Simulation summary

Compound & Symmetry & System & Method & Remark & Static dielectric constant & observed \\
\hline
monoclinic O6 Sr2 Ti1 Zr1 & No. 12 & biaxially strained by -1.6% in the (001) plane & r2SCAN+D3(BJ)-ATM & - & 53.4 & - \\
rock-salt CaO & - & under +5.4% shear between [110] and [001] & r2SCAN & - & 14.2 & unstrained CaO (Fm-3m): static permittivity = 12.2 (single crystal, 298 K) \\
rhombohedral Cd3 Se7 Zn4 & No. 146 & - & PBEsol & doubtful & 11.0 & - \\
YScInN3 & P2/m & - & PBEsol & doubtful & 95.7 & - \\
tetragonal Br2 Cl4 Cs2 Se1 & No. 139 & biaxially strained by +3% in the (001) plane & PBEsol & - & 8.1 & - \\
Ba3Be3AsP2H3 & R3 & - & PBEsol & - & 14.7 & - \\
monoclinic Ca4 Cl5 P1 & No. 12 & uniaxial strain ε = -2% along [100] & PBEsol & - & 7.6 & - \\
CuSbTe2 & Pnma & - & PBEsol & doubtful & 47.1 & - \\
Sr2SnO2Se2 & C2/m & - & r2SCAN & - & 17.4 & - \\
CsCdTlCl6 & P312 & -1.5% biaxial strain in the (0001) plane & r2SCAN & - & 6.8 & - \\
rhombohedral KNbO$_3$ & - & under +3% shear between [11-20] and [1-100] & PBEsol & doubtful: two programs disagree under PBEsol & 57.6 & unstrained KNbO3 (perovskite, Amm2): static permittivity = 700 (298 K) \\
alpha-Mg$_2$C$_3$ & - & under +2.25% shear between [001] and [010] & r2SCAN & - & 10.2 & - \\
CuPS3 & P42/mnm & at 2 GPa & PBEsol & doubtful & 10.0 & - \\
tetragonal Cs3 H8 Pd2 Rb1 & No. 81 & - & PBEsol & - & 6.3 & - \\
ZnTe & F-43m & +4.5% shear strain between [001] and [110] & PBEsol & doubtful & 11.5 & unstrained ZnTe (cubic, F-43m): static permittivity = 10.4 (300 K) \\
monoclinic Ca1 O7 Ti2 Zr1 & No. 5 & - & PBEsol & - & 19.1 & - \\
AgCd2AlTe4 & I-42m & - & PBEsol & doubtful & 11.5 & - \\
orthorhombic YInO$_3$ & - & under +1.5% shear between [001] and [010] & r2SCAN & - & 36.0 & unstrained YInO3 (P63cm): static permittivity = 10 (295 K, impedance spectroscopy) \\
hexagonal In1 K1 O2 & No. 194 & biaxially strained by +1% in the (11-20) plane & PBEsol & - & 10.8 & - \\
monoclinic Cd1 Ge2 O4 Zn1 & No. 6 & - & PBEsol & - & 14.8 & - \\
cubic Cl6 Rb2 S1 & No. 225 & uniaxial strain ε = +1% along [111] & PBEsol & - & 8.4 & - \\
cubic Cs4 K1 Rb3 Te4 & No. 215 & - & PBEsol & - & 6.3 & - \\
Co2P2SeS & P21 & - & PBEsol & - & 28.8 & - \\
Cs2AsBr5 & I4mm & - & r2SCAN & - & 7.0 & - \\
monoclinic As4 Os1 Ru1 & No. 10 & - & PBEsol & doubtful & 34.9 & - \\
monoclinic C6 Ca1 Mg3 & No. 6 & - & PBEsol & - & 11.5 & - \\
LiAgIn2Se2S2 & C2 & - & PBEsol & doubtful & 10.1 & - \\
tetragonal Hf1 O4 Ti1 & No. 109 & - & r2SCAN & doubtful: two programs disagree under PBEsol & 299.9 & Hf1 O4 Ti1 (phase not stated): static permittivity = 34.6 (ceramic, furnace-cooled (low) form) \\
rhombohedral In2 O6 Si1 Zn1 & No. 146 & - & PBEsol & - & 16.0 & - \\
RbMgAuSe2 & P2/c & - & PBEsol & doubtful: it relaxed to a cell whose proportions differ from the given one's by over 8% & 12.1 & - \\
CoPS & P213 & - & PBEsol & - & 26.6 & - \\
tetragonal Cs2 I2 K2 O1 & No. 139 & - & r2SCAN+D3(BJ) & - & 6.2 & - \\